DFT results

When P replacing O (site 3 of 6) in Cd₃In₂O₆ [R3m] (5.56% P-doped) is calculated with DFT-r2SCAN, the total spin moment ms of the cell is 1 μ_B and the largest local spin magnetic moment μ_spin is 0.372 μ_B.

When a neutral S monovacancy (next to 4 Cd) in MgCd₄S₂Se₃ [Cm] (30 atoms per supercell, pure elements as reference) is calculated with DFT-PBEsol (remark: doubtful: it relaxed to a cell whose proportions differ from the given one's by over 8%), the E_form is 2.74 eV.

When a neutral S-on-Se antisite (site 2 of 3) in Hf₃ZrS₅Se₃ [P3m1] (36 atoms per supercell, pure elements as reference) is calculated with r2SCAN+D3(BJ), the E_form is -0.51 eV.

When the NaFeGe₂O₆(001) surface [C2/c] (film thickness 5.3 Å) is calculated with DFT-PBEsol (remark: not the ground state), the net magnetic moment μ is 0.50 Bohr magnetons per atom.

When Zn substituting for Mg (site 2 of 3) in Ba2Mg4GaSn3 [C222] (1 in 12) is calculated with GAM (remark: doubtful: it includes the strain energy of another functional's geometry), the ΔE_sub is 0.18 eV.

We ran r2SCAN+rVV10 on Nb substituting for Al in γ′-Ni3Al [Pm-3m] (1 in 8) and found that its DOS near EF (about ±0.4 eV) is 0.587 states/eV per atom, its degree of spin polarisation around EF is -44.74 % and its largest local spin magnetic moment μ_spin is 0.308 μ_B.

When a neutral Hf vacancy (site 1 of 2) in Hf2TiGeO8 [Pmmm] (36-atom cell) is calculated with RS-DDH (remark: doubtful: the moment doesn't fit the electron count, so bands are partly filled on this k-mesh), the calculated max. energy gap near EF is 1.540 eV, the calculated E_gap (HOMO-LUMO) is 0.000 eV, the total spin moment ms of the cell is 1.5 μ_B and the largest local spin magnetic moment μ_spin is 0.515 μ_B.

When a neutral Sb monovacancy (5-fold site) in Ca₂MgNi₄Sb₃ [P4̄m2] (30 atoms per supercell, pure elements as reference) is calculated with DFT-HSE06 (remark: doubtful: it includes the strain energy of another functional's geometry), the E_form is 3.54 eV.

When Ag₃AsO₄ (silver orthoarsenate) [P4̄3n] is calculated with DFT-HSE06 (remark: doubtful), the calculated bandgap energy is 1.20 eV. When Ag3AsO4 (P-43n) is measured, the band gap is 1.55 eV (powder, diffuse reflectance).

We ran HSE12s on the Au₂AgZn(110) surface [P4/mmm] (film thickness 6.3 Å) and found that its work function Φ is 4.39 eV.

When In₆AsP₅ [P31m] is calculated with DFT-r2SCAN, the bulk modulus is 66 GPa.

When the Zn₅SSe₃Te(112̄0) surface [R3m] (film thickness 6.0 Å) is calculated with DFT-PBEsol, the ionization energy is 5.60 eV.

We ran DFT (LDA) on H₂MnPCO₆ [C2/m] and found that its largest local spin magnetic moment μ_spin is 4.826 μ_B.

We ran rMS-RPBEl on the Ta₂Ru₃(110) surface [I4/mmm] (film thickness 4.5 Å) (remark: doubtful: it includes the strain energy of another functional's geometry) and found that its surface formation energy is 2.30 J m⁻².

When the Sc₃AgAl₃Ge₂(101̄0) surface [P6̄2m] (film thickness 11.7 Å) is calculated with DFT-r2SCAN, the surface formation energy is 1.18 J m⁻².

When AgSn₄ [Ccce] is calculated with SOGGA (remark: doubtful: it relaxed to a cell whose proportions differ from the given one's by over 8%), the ΔEf is -0.07 eV atom⁻¹.